Simulation summary

Li$_{3}$TcO$_{5}$ (space group P1) by r2SCAN+rVV10 => atomic volume 9.9 Å³ per atom
Ba2YTaO6 (space group I4/m) by DFT-PBEsol => atomic volume 14.8 Å³ per atom
Co$_{5}$Ir$_{3}$P$_{4}$ (space group P$\bar{4}$m2) by DFT (r2SCAN) => atomic volume 12.4 Å³ per atom
Sr$_{3}$SnS (space group R$\bar{3}$c) by DFT (r2SCAN) => atomic volume 35.5 Å³ per atom
Er2Ni2Pb (space group Cmmm) by DFT (r2SCAN) => atomic volume 20.1 Å³ per atom
Heusler Ni$_{2}$NbSn by DFT (r2SCAN) => atomic volume 14.5 Å³ per atom; vs lab value: volume 14.74 Å³/atom (diffraction)
CaLa2S3F2 (space group P4/nmm) by DFT (r2SCAN) => atomic volume 20.2 Å³ per atom
MgMoB4 (magnesium molybdenum boride) (space group P6/mmm, no. 191) by DFT (r2SCAN) => atomic volume 9.1 Å³ per atom
Bi$_{2}$GeO$_{5}$ (space group Cmc2$_{1}$) by DFT (r2SCAN) => atomic volume 14.7 Å³ per atom; vs lab value: volume 14.46 Å³/atom (diffraction)
rock-salt YS (space group Fm$\bar{3}$m) by DFT (r2SCAN) => atomic volume 21.1 Å³ per atom; vs lab value: volume 20.65 Å³/atom (diffraction)
CsNi$_{5}$SnSe$_{2}$ (space group P4/mmm) by DFT-PBE => atomic volume 18.2 Å³ per atom
Ca$_{2}$HgBr$_{6}$ (space group R$\bar{3}$) by rev-vdW-DF2 => atomic volume 31.4 Å³ per atom
ZrSn$_{3}$O$_{8}$ (space group P2) by DFT-PBEsol => atomic volume 12.0 Å³ per atom
CsNiRu2As3 (space group Immm) by r2SCAN+rVV10 => atomic volume 24.4 Å³ per atom
Cu$_{2}$ZrBr$_{6}$ (space group R$\bar{3}$) by vdW-DF-cx => atomic volume 26.6 Å³ per atom
Rb2ZrO2S (space group Cmcm) by r2SCAN+rVV10 => atomic volume 22.6 Å³ per atom